{"compound": "W2NbTaSe8", "space_group": "#25", "system": "(010) biaxial strain, ε = -3.6%", "method": "PBE+D3(BJ)", "average DOS within approximately ±0.4 eV of the Fermi level [states/eV per atom]": 0.430, "strain energy Es [meV atom⁻¹]": 39.06, "avg. in-plane stress (+ = tension) [GPa]": -8.737}
{"compound": "TaNbN2", "space_group": "P3m1", "system": "-1% uniaxial strain along [11-20]", "method": "DFT-PBEsol", "calculated band gap Eg [eV]": 0.00}
{"compound": "2H-SnS2", "space_group": "#164", "system": "-1% uniaxial deformation along [1-100]", "method": "PBE+D3(BJ)", "strain energy Es [meV atom⁻¹]": 0.828, "σ (uniaxial, tension positive) [GPa]": -1.151}
{"compound": "GaAgSeS", "space_group": "#24", "system": "(001) biaxial strain, ε = -2%", "method": "PBE0@PBE", "calculated Eg (direct) [eV]": 2.527, "experiment": "GaAgSeS (alloy, I-42d): band gap 2.33 eV (nanostructure, UV-vis absorption edge extrapolation)"}
{"compound": "In5GaP6", "space_group": "P-4m2", "system": "-1% uniaxial strain along [001]", "method": "PET-OMat-S+D3(BJ) (machine-learned potential)", "volume per atom [Å³/atom]": 24.5}
{"compound": "ReNbS4", "system": "freestanding sheet", "method": "DFT-PBEsol", "E_vac − E_VBM [eV]": 5.83}
{"compound": "SrCd2As2", "space_group": "P-3m1", "method": "PBE+D3", "lowest zone-center optical phonon frequency (negative if imaginary) [cm⁻¹]": 58.49}
{"compound": "Al2InYO6", "space_group": "#155", "method": "DFT-PBEsol", "average electron effective mass [mₑ]": 0.35}